Computed values

nevskite (bismuth monoselenide) / GFN1-xTB (tight binding) / atomic volume: 26.7 Å^3/atom; vs measured: BiSe (Fm-3m): volume = 26.87 Å³/atom (diffraction)